{"formula": "trigonal TaPt₄SSe₉", "sg": "P3m1, no. 156", "xc": "TASK", "calculated band gap [eV]": 0.00}
{"formula": "B2 MoW", "xc": "DFT (LDA)", "calculated band gap [eV]": 0.00}
{"formula": "cubic IrSn₂", "sg": "Fm3̄m, no. 225", "case": "+1.5% (110) biaxial strain, out-of-plane dimension fixed", "xc": "DFT-HSE06", "calculated band gap [eV]": 0.00, "experiment": "unstrained IrSn2 (Fm-3m): band gap = 0 eV (a metal, no gap)"}
{"formula": "trigonal Hf₄SnS₃Se₇", "sg": "P3m1, no. 156", "case": "[11̄00] axis strained by +1.6%, remaining dimensions unchanged", "xc": "r2SCAN+D3(BJ)", "calculated band gap [eV]": 0.59}
{"formula": "orthorhombic Y₅ScRh₃Pd₃", "sg": "Imm2, no. 44", "xc": "PBEsol+DMFT", "calculated band gap [eV]": 0.00}
{"formula": "C2H4As4", "sg": "Cc", "xc": "r2SCAN+D3(BJ)", "calculated band gap [eV]": 1.70}
{"formula": "cubic DyLi₂Pb", "sg": "Fm3̄m, no. 225", "case": "lattice parameters set to DyPd₂Pb values", "xc": "TM", "calculated band gap [eV]": 0.00}
{"formula": "rhombohedral TlAu₂BiCl₆", "sg": "R3̄, no. 148", "xc": "rSCAN", "calculated band gap [eV]": 2.50}
{"formula": "trigonal W₂MoSe₄Te₂", "sg": "P3m1, no. 156", "xc": "PBE0", "calculated band gap [eV]": 1.89}
{"formula": "FeOI", "sg": "P2/c", "xc": "DFT-HSE06", "calculated band gap [eV]": 1.27}
{"formula": "trigonal K₂LiCrH₆", "sg": "P3̄m1, no. 164", "xc": "CAM-B3LYP", "calculated band gap [eV]": 8.19}
{"formula": "CuAlTe2", "sg": "Pmn21", "xc": "GW (G0W0@r2SCAN)", "calculated band gap [eV]": 0.67, "experiment": "CuAlTe2 (chalcopyrite, I-42d): band gap = 2.06 eV (300 K)"}
{"formula": "ZrNiGe", "sg": "P4/nmm", "case": "at 15 GPa", "xc": "PBEsol+DMFT", "calculated band gap [eV]": 0.00}
{"formula": "tetragonal Hg₂Zn₅Te₇", "sg": "I4̄m2, no. 119", "xc": "vdW-DF-cx", "calculated band gap [eV]": 0.51}
{"formula": "hexagonal DyCo₃B₂", "sg": "P6/mmm, no. 191", "xc": "PBEsol+DMFT", "remark": "4f levels left out", "calculated band gap [eV]": 0.00}
{"formula": "Co6PtNi", "sg": "C2/m", "case": "-2.4% uniaxial strain along [100]", "xc": "DFT-HSE06", "calculated band gap [eV]": 0.00}
{"formula": "cubic In₆Al₂O", "sg": "Fm3̄m, no. 225", "xc": "HSE12s", "calculated band gap [eV]": 0.00}
{"formula": "tetragonal Al₂Te₃", "sg": "I4₁md, no. 109", "case": "[110] axis strained by +3.6%, remaining dimensions unchanged", "xc": "revPBE0", "calculated band gap [eV]": 3.20, "experiment": "unstrained Al2Te3 (phase not stated): band gap = 2.4 eV"}
{"formula": "monoclinic AuAgBr₅", "sg": "C2/m, no. 12", "case": "+1.6% (100) biaxial strain, out-of-plane dimension fixed", "xc": "vdW-DF-cx", "calculated band gap [eV]": 0.00}
{"formula": "orthorhombic IrAsTe", "sg": "Pca2₁, no. 29", "xc": "r2SCANh", "calculated band gap [eV]": 1.55}
{"formula": "cubic Xe", "sg": "Im3̄m, no. 229", "xc": "evGW0@r2SCAN", "calculated band gap [eV]": 10.16, "experiment": "Xe (Fm-3m): band gap = 9.3 eV (6 K, Wannier fit to the exciton series in reflectivity)"}
{"formula": "rhombohedral Hf₅ZrSe₃", "sg": "R3, no. 146", "xc": "HISS", "calculated band gap [eV]": 0.00}
{"formula": "triclinic MgCd₂Zn₂O₅", "sg": "P1, no. 1", "case": "(001) in-plane biaxial strain of -2%", "xc": "DFT-HSE06", "calculated band gap [eV]": 1.93}
{"formula": "tetragonal ZrTiPd₂", "sg": "P4/mmm, no. 123", "xc": "HSE03", "calculated band gap [eV]": 0.00}